First-principles data

## 3R-MoSe<sub>2</sub>, [1-100] axis strained uniaxially by +1.5%
optB86b-vdW results
volume: 20.6 Å³/atom

## CV<sub>2</sub> [P-3m1, #164], [11-20] axis strained uniaxially by +1.2%
r²SCAN results
density of states within about 0.2 eV of the Fermi level: 0.489 states/eV per atom
mean Fermi velocity: 3.333 10⁵ m/s
energy relative to the unstrained cell: 2.220 meV/atom
uniaxial stress, positive in tension: -0.683 GPa

## Al<sub>4</sub>SbAsBi<sub>2</sub> [I-4, #82]
r²SCAN results
lowest optical phonon at the zone centre (negative if imaginary): 58.04 cm⁻¹

## Au<sub>2</sub>HgGeS<sub>2</sub>Se<sub>2</sub> [C2, #5]
GGA-PBEsol results
transverse speed of sound in a polycrystal: 1.050 km/s
elastic Debye temperature: 120.7 K

## LiCuAl<sub>2</sub>Te<sub>4</sub> [I-4, #82]
r²SCAN+D4 results
remark: doubtful
mean electron mass: 0.20 m_e

## CdHgZn<sub>4</sub>S<sub>2</sub>Te<sub>4</sub> [C222, #21]
PET-MAD-S 1.6 (machine-learned potential) results
volume: 27.3 Å³/atom

## AlB<sub>3</sub>P<sub>2</sub>As<sub>2</sub> [P3m1, #156]
SevenNet-l3i5 (machine-learned potential) results
remark: doubtful: it relaxed to a cell whose proportions differ from the given one's by over 8%; without LO-TO splitting
top optical phonon: 753 cm-1

## GaAl<sub>2</sub>N<sub>3</sub> [P-3m1, #164], pressure: 2 GPa
HSE06+BSE results
refractive index at 589 nm with excitons: 2.435
experimental value: GaAl2N3 (alloy, P63mc): refractive index = 2.211 (film, along c, prism coupling at 632.8 nm)

## PtNO<sub>2</sub>F<sub>6</sub> [Cmmm, #65], pressure: 4.5 GPa
rVV10 results
volume: 11.5 Å³/atom

## CuAlGaS<sub>3</sub>Br [Cm, #8], shear strain of +4.5% between the [001] and [010] directions
GGA-PBEsol results
lowest optical phonon at the zone centre (negative if imaginary): 50.38 cm⁻¹

## Li<sub>3</sub>ClI<sub>2</sub> [Imm2, #44], +1.5% (001) biaxial strain, out-of-plane dimension fixed
GGA-PBEsol results
theoretical smallest direct gap: 4.103 eV

## V<sub>2</sub>Pt<sub>2</sub>S<sub>6</sub>TeSe [Cm, #8]
MS1 results
density of states within about 0.4 eV of the Fermi level: 0.158 states/eV per atom
spin polarisation near the Fermi level: 45.05 %
largest spin moment on one atom: 1.263 μB

## SnS [I4/m, #87]
r²SCAN results
volume: 30.5 Å³/atom
experimental value: SnS (Pnma): volume = 24.54 Å³/atom (diffraction)

## KCl [Cmcm, #63]
AFQMC results
cohesive energy: 3.285 eV/atom
experimental value: KCl (Fm-3m): cohesive energy = 3.2 eV per atom

## AuSn<sub>2</sub>Sb [R-3m, #166]
AM05 results
volume: 25.1 Å³/atom

## Ba2NbSnO6 [P4/mmm]
PBEsol+DMFT results
largest lasting moment of a d shell in the paramagnet: 0.339 μB
largest instantaneous moment of a d shell: 1.450 μB
mass enhancement of the quasiparticles: 1.332

## L12 ZrRh<sub>3</sub>
PBEsol+DMFT results
largest lasting moment of a d shell in the paramagnet: 0.082 μB
largest instantaneous moment of a d shell: 1.250 μB
mass enhancement of the quasiparticles: 1.119

## CaZn<sub>7</sub>O<sub>8</sub> [P3m1, #156]
rigid-ion Morse (force field) results
bulk modulus: 133 GPa

## YVOSe<sub>2</sub> [C2/m, #12]
GGA-PBEsol results
remark: without LO-TO splitting
top optical phonon: 469 cm-1

## Sr<sub>2</sub>Y<sub>2</sub>LiAgSe<sub>6</sub> [Amm2, #38]
GGA-PBEsol results
hole mass (harmonic mean over directions): 0.486 m_e

## Ga6PN3Sb2 [Cm]
r²SCAN results
theoretical band gap: 0.00 eV

## SrNb<sub>2</sub>Cu<sub>2</sub> [I4/mmm, #139]
HISS results
volume: 20.3 Å³/atom

## BaAg<sub>2</sub>SiSe<sub>4</sub> [I-42m, #121], +1.5% (001) biaxial strain, out-of-plane dimension fixed
HSE results
remark: without LO-TO splitting
top optical phonon: 409 cm-1

## HgZnSSe [P3m1, #156], +2% (0001) biaxial strain
LAK results
theoretical smallest direct gap: 0.585 eV